zinc-blende SnC (space group F-43m)
functional: PET-OMAD-S (machine-learned potential)
Poisson's ratio from the Hill-averaged bulk and shear moduli: 0.241
polycrystalline longitudinal elastic wave velocity vl: 5.880 km/s
polycrystalline transverse sound velocity: 3.435 km/s
ΘD (elastic): 450.7 K

B3 OZn, +1% (001) biaxial strain
functional: DFT (PBEsol)
Poisson's ratio from the Hill-averaged bulk and shear moduli: 0.375
polycrystalline longitudinal elastic wave velocity vl: 5.864 km/s
polycrystalline transverse sound velocity: 2.621 km/s
ΘD (elastic): 386.4 K
experimental value: unstrained OZn (OZn structure, P63mc): transverse speed of sound = 2.8 km/s (polycrystal); unstrained OZn (hexagonal, P63mc): Poisson's ratio = 0.358 (293 K, polycrystal average from single-crystal data); unstrained OZn (hexagonal, point group 6mm, P63mc): longitudinal speed of sound = 6400 m/s (single crystal, extensional mode); unstrained OZn (wurtzite, P63mc): Debye temperature = 416 K (calorimetric, low-temperature limit)

pyrite FeS2
functional: DFT (PBEsol)
Poisson's ratio from the Hill-averaged bulk and shear moduli: 0.175
polycrystalline longitudinal elastic wave velocity vl: 8.554 km/s
polycrystalline transverse sound velocity: 5.369 km/s
ΘD (elastic): 756.2 K
experimental value: Poisson's ratio = 0.16 (pyrite), longitudinal speed of sound = 8.1 km/s (pyrite), transverse speed of sound = 5030 m/s (pyrite), Debye temperature = 645 K (pyrite, calorimetric)

zinc-blende BP (space group F-43m)
functional: DFT (PBEsol)
Poisson's ratio from the Hill-averaged bulk and shear moduli: 0.134
hardness (Vickers, empirical estimate): 24.70 GPa
polycrystalline longitudinal elastic wave velocity vl: 11.36 km/s
polycrystalline transverse sound velocity: 7.380 km/s
ΘD (elastic): 1066 K
experimental value: Poisson's ratio = 0.19, Knoop hardness = 3200 kgf/mm² (sphalerite), Debye temperature = 985 K

K2WCl6 (space group Fm-3m)
functional: DFT (PBEsol)
Poisson's ratio from the Hill-averaged bulk and shear moduli: 0.289
polycrystalline longitudinal elastic wave velocity vl: 2.868 km/s
polycrystalline transverse sound velocity: 1.561 km/s
ΘD (elastic): 176.8 K

B1 FK, external pressure of 15 GPa
functional: DFT (PBEsol)
Poisson's ratio from the Hill-averaged bulk and shear moduli: 0.392
experimental value: FK (rock salt, Fm-3m) at ambient pressure: Poisson's ratio = 0.283 (300 K, Hill average of single-crystal constants, ultrasonic pulse)

cubic elpasolite Cs2F6NaY
functional: DFT (PBEsol)
Poisson's ratio from the Hill-averaged bulk and shear moduli: 0.270
polycrystalline longitudinal elastic wave velocity vl: 3.752 km/s
polycrystalline transverse sound velocity: 2.105 km/s
ΘD (elastic): 265.2 K

antiperovskite CCdNi3
functional: DFT (PBEsol)
Poisson's ratio from the Hill-averaged bulk and shear moduli: 0.348
polycrystalline longitudinal elastic wave velocity vl: 5.823 km/s
polycrystalline transverse sound velocity: 2.812 km/s
ΘD (elastic): 422.2 K
experimental value: Debye temperature = 352 K (calorimetric, specific heat)

Cs2HfI6 (space group No. 225)
functional: optB88-vdW
Poisson's ratio from the Hill-averaged bulk and shear moduli: 0.277
polycrystalline longitudinal elastic wave velocity vl: 2.136 km/s
polycrystalline transverse sound velocity: 1.186 km/s
ΘD (elastic): 111.1 K

HgTe (space group No. 216)
functional: DFT (PBEsol)
Poisson's ratio from the Hill-averaged bulk and shear moduli: 0.348
polycrystalline longitudinal elastic wave velocity vl: 2.785 km/s
polycrystalline transverse sound velocity: 1.345 km/s
ΘD (elastic): 138.1 K
experimental value: Poisson's ratio = 0.35 (290 K, Hill average from single-crystal stiffnesses), longitudinal speed of sound = 2.76 km/s (298 K), Debye temperature = 148 K (zincblende, calorimetric, low-temperature limit)

AlCTi3 (space group No. 221)
functional: DFT (PBEsol)
Poisson's ratio from the Hill-averaged bulk and shear moduli: 0.227
polycrystalline longitudinal elastic wave velocity vl: 8.501 km/s
polycrystalline transverse sound velocity: 5.050 km/s
ΘD (elastic): 687.7 K
experimental value: Poisson's ratio = 0.25 (powder)

MgO
functional: DFT (PBEsol)
Poisson's ratio from the Hill-averaged bulk and shear moduli: 0.186
polycrystalline longitudinal elastic wave velocity vl: 9.526 km/s
polycrystalline transverse sound velocity: 5.914 km/s
ΘD (elastic): 920.8 K
experimental value: Poisson's ratio = 0.18 (cubic), longitudinal speed of sound = 9.707 km/s (rock salt, 300 K, Hill average of single-crystal elastic constants, ultrasonic pulse), transverse speed of sound = 6.01 km/s (periclase), Debye temperature = 946 K (limit as T approaches 0 K)

rock-salt PbTe
functional: DFT (LDA)
Poisson's ratio from the Hill-averaged bulk and shear moduli: 0.237
polycrystalline longitudinal elastic wave velocity vl: 3.231 km/s
polycrystalline transverse sound velocity: 1.898 km/s
ΘD (elastic): 197.2 K
experimental value: Poisson's ratio = 0.28 (300 K, ultrasonic pulse-echo), longitudinal speed of sound = 2900 m/s (NaCl type), transverse speed of sound = 1600 m/s (NaCl type), Debye temperature = 125 K (cubic, single crystal)

rock-salt BrCs (space group No. 225)
functional: DFT (PBEsol)
Poisson's ratio from the Hill-averaged bulk and shear moduli: 0.304
polycrystalline longitudinal elastic wave velocity vl: 2.311 km/s
polycrystalline transverse sound velocity: 1.227 km/s
ΘD (elastic): 113.4 K
experimental value: BrCs (CsCl type, Pm-3m): longitudinal speed of sound = 2.491 km/s (single crystal, 286 K, Hill average of single-crystal constants, ultrasonic pulse), transverse speed of sound = 1.408 km/s (single crystal, 298 K, Hill average of single-crystal constants, ultrasonic pulse); BrCs (Pm-3m): Poisson's ratio = 0.259 (polycrystal, 300 K, Hill average computed from single-crystal elastic constants), Debye temperature = 145 K (single crystal, calorimetric, specific heat at 1.7-20 K)

rock-salt HK
functional: PET-OMAD-S (machine-learned potential)
Poisson's ratio from the Hill-averaged bulk and shear moduli: 0.195
polycrystalline longitudinal elastic wave velocity vl: 4.339 km/s
polycrystalline transverse sound velocity: 2.670 km/s
ΘD (elastic): 312.9 K

B1 FRb, external pressure of 2 GPa
functional: DFT (PBEsol)
Poisson's ratio from the Hill-averaged bulk and shear moduli: 0.321
polycrystalline longitudinal elastic wave velocity vl: 3.796 km/s
polycrystalline transverse sound velocity: 1.949 km/s
ΘD (elastic): 236.5 K
experimental value: FRb (rock salt, Fm-3m) at ambient pressure: Poisson's ratio = 0.303 (single crystal, 300 K, Hill average from single-crystal constants, ultrasonic pulse), longitudinal speed of sound = 3.42 km/s (polycrystal), transverse speed of sound = 1.82 km/s (polycrystal); FRb (rocksalt, Fm-3m) at ambient pressure: Debye temperature = 222 K (from elastic constants, zero-temperature value from experimental elastic constants)

Ag
functional: DFT (PBEsol)
Poisson's ratio from the Hill-averaged bulk and shear moduli: 0.364
polycrystalline longitudinal elastic wave velocity vl: 3.958 km/s
polycrystalline transverse sound velocity: 1.828 km/s
ΘD (elastic): 240.1 K
experimental value: Poisson's ratio = 0.38 (298 K), longitudinal speed of sound = 3.6 km/s (approximate), transverse speed of sound = 1.61 km/s (polycrystal, 295 K), Debye temperature = 227 K (from the heat capacity)

cubic BAs (space group F-43m)
functional: PET-OMAD-S (machine-learned potential)
Poisson's ratio from the Hill-averaged bulk and shear moduli: 0.183
polycrystalline longitudinal elastic wave velocity vl: 7.289 km/s
polycrystalline transverse sound velocity: 4.542 km/s
ΘD (elastic): 623.8 K
experimental value: Poisson's ratio = 0.22 (cubic), Debye temperature = 668 K (single crystal, calorimetric, low-temperature heat capacity)

rock-salt BaTe (space group Fm-3m)
functional: DFT (PBEsol)
Poisson's ratio from the Hill-averaged bulk and shear moduli: 0.266
polycrystalline longitudinal elastic wave velocity vl: 3.267 km/s
polycrystalline transverse sound velocity: 1.845 km/s
ΘD (elastic): 175.8 K

B2 AlNi
functional: PET-OMAD-S (machine-learned potential)
Poisson's ratio from the Hill-averaged bulk and shear moduli: 0.325
polycrystalline longitudinal elastic wave velocity vl: 6.262 km/s
polycrystalline transverse sound velocity: 3.186 km/s
ΘD (elastic): 467.8 K
experimental value: Poisson's ratio = 0.31 (CsCl type (B2))

AsGa
functional: DFT (PBEsol)
Poisson's ratio from the Hill-averaged bulk and shear moduli: 0.243
hardness (Vickers, empirical estimate): 6.534 GPa
polycrystalline longitudinal elastic wave velocity vl: 4.905 km/s
polycrystalline transverse sound velocity: 2.858 km/s
ΘD (elastic): 333.5 K
experimental value: Poisson's ratio = 0.29 (sphalerite), Knoop hardness = 750 kgf/mm² (cubic, 298 K), longitudinal speed of sound = 5.2 km/s (cubic), transverse speed of sound = 3.35 km/s (single crystal, 300 K, piezoelectrically active shear mode), Debye temperature = 362 K (273.2 K, calorimetric)

rock-salt LiCl (space group Fm-3m), at 2.5 GPa
functional: DFT (PBE)
Poisson's ratio from the Hill-averaged bulk and shear moduli: 0.244
polycrystalline longitudinal elastic wave velocity vl: 5.903 km/s
polycrystalline transverse sound velocity: 3.434 km/s
ΘD (elastic): 450.6 K
experimental value: LiCl (Fm-3m) at ambient pressure: transverse speed of sound = 3.058 km/s (298 K), Debye temperature = 422 K (calorimetric, limit T to 0 K); LiCl (NaCl structure, Fm-3m) at ambient pressure: longitudinal speed of sound = 5.26 km/s (polycrystal, derived from elastic constants and density, VRH average); LiCl (rock salt, Fm-3m) at ambient pressure: Poisson's ratio = 0.248 (295 K, Hill average of single-crystal constants, ultrasonic pulse)

PtSiZr (space group No. 216)
functional: DFT (LDA)
Poisson's ratio from the Hill-averaged bulk and shear moduli: 0.327
polycrystalline longitudinal elastic wave velocity vl: 5.320 km/s
polycrystalline transverse sound velocity: 2.701 km/s
ΘD (elastic): 341.2 K

antifluorite K2Te
functional: DFT (PBEsol)
Poisson's ratio from the Hill-averaged bulk and shear moduli: 0.290
polycrystalline longitudinal elastic wave velocity vl: 3.027 km/s
polycrystalline transverse sound velocity: 1.646 km/s
ΘD (elastic): 154.5 K

c-BN, external pressure of 20 GPa
functional: DFT (PBE)
Poisson's ratio from the Hill-averaged bulk and shear moduli: 0.142
polycrystalline longitudinal elastic wave velocity vl: 16.57 km/s
polycrystalline transverse sound velocity: 10.70 km/s
ΘD (elastic): 1961 K
experimental value: BN (cubic, F-43m) at ambient pressure: Poisson's ratio = 0.15; BN (zinc blende, F-43m) at ambient pressure: longitudinal speed of sound = 16000 m/s (orientational average, inelastic X-ray scattering), transverse speed of sound = 11200 m/s (orientational average, inelastic X-ray scattering); BN (zincblende, F-43m) at ambient pressure: Debye temperature = 1700 K (derived from infrared spectrum, infrared spectroscopy)

antifluorite Li2Se (space group Fm-3m), +0.8% uniaxial strain along [001]
functional: DFT (PBEsol)
Poisson's ratio from the Hill-averaged bulk and shear moduli: 0.193
polycrystalline longitudinal elastic wave velocity vl: 4.903 km/s
polycrystalline transverse sound velocity: 3.025 km/s
ΘD (elastic): 381.9 K

KSe3Ta (space group No. 221)
functional: r²SCAN+rVV10
Poisson's ratio from the Hill-averaged bulk and shear moduli: 0.288
polycrystalline longitudinal elastic wave velocity vl: 4.617 km/s
polycrystalline transverse sound velocity: 2.518 km/s
ΘD (elastic): 282.2 K

rock-salt LaP (space group Fm-3m)
functional: DFT (LDA)
Poisson's ratio from the Hill-averaged bulk and shear moduli: 0.257
polycrystalline longitudinal elastic wave velocity vl: 5.200 km/s
polycrystalline transverse sound velocity: 2.975 km/s
ΘD (elastic): 331.4 K

As3Ga4N (space group No. 215)
functional: DFT (PBEsol)
Poisson's ratio from the Hill-averaged bulk and shear moduli: 0.281
hardness (Vickers, empirical estimate): 6.502 GPa
polycrystalline longitudinal elastic wave velocity vl: 5.051 km/s
polycrystalline transverse sound velocity: 2.786 km/s
ΘD (elastic): 344.2 K

zinc-blende BeSe (space group No. 216)
functional: DFT (PBEsol)
Poisson's ratio from the Hill-averaged bulk and shear moduli: 0.226
polycrystalline longitudinal elastic wave velocity vl: 5.932 km/s
polycrystalline transverse sound velocity: 3.531 km/s
ΘD (elastic): 454.3 K

PtRuW2 (space group No. 25)
functional: DFT (r2SCAN)
Poisson's ratio from the Hill-averaged bulk and shear moduli: 0.288
polycrystalline longitudinal elastic wave velocity vl: 5.381 km/s
polycrystalline transverse sound velocity: 2.935 km/s
ΘD (elastic): 395.6 K

antifluorite Li2S (space group Fm-3m)
functional: DFT (PBEsol)
Poisson's ratio from the Hill-averaged bulk and shear moduli: 0.185
polycrystalline longitudinal elastic wave velocity vl: 7.179 km/s
polycrystalline transverse sound velocity: 4.464 km/s
ΘD (elastic): 593.1 K